Within MACE-MPA-0 (machine-learned potential), ordered Al0.5In0.5BN2 [P3m1, #156] (2:2 superlattice) is found to have a volume of 9 Å3/atom.

Within MACE-MPA-0 (machine-learned potential), Au2Pd3 [Immm, #71] is found to have a volume of 17 Å3/atom.

Experimentally, ZnGeAs2 (I-42d) has a volume of 22.40 Å³/atom (diffraction). chalcopyrite zinc germanium diarsenide was studied in DFT (PBEsol), where its volume equals 22 Å3/atom.

AlInGaSb3 [Pmn2_1, #31] (2:2 superlattice) was studied in DFT (PBE), where its volume equals 32 Å3/atom.

Within DFT (PBE), Mn3Cu3Sn2 [P-3m1, #164] (2:2 superlattice) is found to have a volume of 15 Å3/atom.

Within DFT (PBEsol), Hf3Zr3AlSn [R3, #146] (1:1 superlattice) is found to have a volume of 21 Å3/atom.

Within DFT (PBEsol), PtPdGeSi [Pm, #6] is found to have a volume of 15 Å3/atom.

Li2VSe2 [Fmm2, #42] was studied in DFT (PBEsol), where its volume equals 20 Å3/atom.